Calculated properties

| Compound | Symmetry | System | Method | Remark | Result | measured |
|---|---|---|---|---|---|---|
| rock-salt LuS | - | - | DFT-PBEsol | - | volume per atom 18.7 A^3/atom | volume = 19.21 Å³/atom (diffraction) |
| In<sub>6</sub>P<sub>3</sub>SbAs<sub>2</sub> | P31m | - | DFT-PBEsol | doubtful: the k-mesh, or the interpolation on it, may be too coarse | Voigt–Reuss–Hill shear modulus 23.86 GPa; modulus of elasticity (Hill average) 62.89 GPa; Poisson's ratio (Hill) 0.318; empirically estimated Vickers hardness 3.603 GPa; longitudinal wave velocity of the polycrystalline aggregate 4.120 km/s; isotropic aggregate V<sub>S</sub> 2.130 km/s | - |
| W<sub>4</sub>S<sub>3</sub>O<sub>5</sub> | Cm | - | r²SCAN+rVV10 | - | volume per atom 14.7 A^3/atom | - |
| rock-salt YSe | - | neutral hydrogen interstitial, Y-rich limit, 32-atom supercell | PET-MAD-S 1.6 (machine-learned potential) | - | formation energy -0.02 eV | - |
| HfSnO4 | Cmmm | (100) surface, 13.4 Å film | DFT-PBEsol | - | ionization potential 7.50 eV | - |
| In3P2Sb | I-4m2 | (100) surface, 10.8 Å film | DFT-PBE | - | theoretical band gap 0.65 eV | - |
| WMoTe4 | C2/m | sheet, 1 layer | optB88-vdW | - | cleaving energy 0.40 J/m² | - |
| Zr<sub>2</sub>CSn MAX phase | - | germanium at the tin position, doped with 25% germanium | MS2 | - | average DOS within approximately ±0.4 eV of the Fermi level 0.366 states/eV per atom | - |
| ordered CdSe<sub>0.375</sub>Te<sub>0.625</sub> | Pm | indium at the cadmium position (site 6 of 8), doped with 12.5% indium | DFT-PBE | - | theoretical energy gap between occupied and unoccupied states 0.000 eV | - |
| PtNiCu2 | Cm | (010) surface, 4.0 Å film | DFT-PBEsol | - | electron work function 4.82 eV | - |
| HfPtS<sub>2</sub>Se<sub>2</sub> | Pm | neutral sulfur-on-selenium antisite defect (next to 1 Hf and 2 Pt), 24-atom host supercell | HSE06@PBE | - | theoretical largest energy gap near the Fermi level 1.065 eV; theoretical energy gap between occupied and unoccupied states 1.065 eV | - |
| corundum-type In2O3 | R-3c | (0001) surface, 12.3 Å film | DFT-r2SCAN | - | electron affinity (EA) 4.56 eV | In2O3 (Ia-3): electron affinity = 4.5 eV |
| NaGaTe₂ | I4/mcm | - | PET-OMat-S (machine-learned potential) | - | volume per atom 29.6 A^3/atom | - |
| (100) t-ZrO<sub>2</sub> surface | - | t<sub>film</sub> = 7.2 Å | RPBE | - | electron affinity (EA) 2.08 eV | ZrO2 (phase not stated): electron affinity = 2.5 eV |
| Rb<sub>2</sub>PtI<sub>6</sub> | Fm-3m | neutral iodine vacancy defect, 36-atom host supercell | DFT-PBEsol | - | mean radial shift ⟨Δr⟩ of the defect's first neighbours (negative if inward) 0.051 Å; maximum atomic displacement in the host lattice 0.193 Å | - |
| MgGeBr<sub>6</sub> | R3 | - | DFT (LDA) | doubtful: it includes the strain energy of another functional's geometry | formation energy per atom -1.15 eV atom⁻¹ | - |
| Mg2SnSiN4 | I-4 | - | MACE-MPA-0 (machine-learned potential) | - | volume per atom 12.6 A^3/atom | - |
| K2WCl6 | Fm-3m | Rb substituting for K, 1 in 8 | DFT-PBE | - | substitution energy -0.12 eV | - |
| (100) In<sub>3</sub>PAsSb surface | Imm2 | t<sub>film</sub> = 4.4 Å | DFT-PBE | - | γ<sub>surf</sub> 0.35 J/m² | - |
| ordered Ga<sub>0.4</sub>Al<sub>0.6</sub> | C2/m | indium at the gallium position, sublattice concentration 1/12 | DFT-PBE | doubtful | average DOS within approximately ±0.4 eV of the Fermi level 0.364 states/eV per atom | - |
| ordered Si<sub>0.5</sub>Ge<sub>0.3</sub>Sn<sub>0.2</sub> | R3m | - | DFT-PBE | - | average DOS within approximately ±0.4 eV of the Fermi level 0.077 states/eV per atom | - |
| (11-20) Au<sub>2</sub>AlSn surface | P-6m2 | t<sub>film</sub> = 8.2 Å | DFT-PBEsol | - | average nearest-neighbour interatomic distance 2.641 Å; film thickness (nucleus to nucleus) 6.791 Å; minimum atomic pair distance r<sub>min</sub> 2.590 Å | - |
| ordered Sn<sub>0.5</sub>Si<sub>0.5</sub>S<sub>2</sub> | P-4m2 | - | PBE+D3(BJ) | - | cell length a 3.532 Å; c lattice constant 10.99 Å | - |
| Si4GeC3 | P-43m | Al substituting for Si, 1 in 16 | rSCAN | - | average DOS within approximately ±0.4 eV of the Fermi level 0.170 states/eV per atom | - |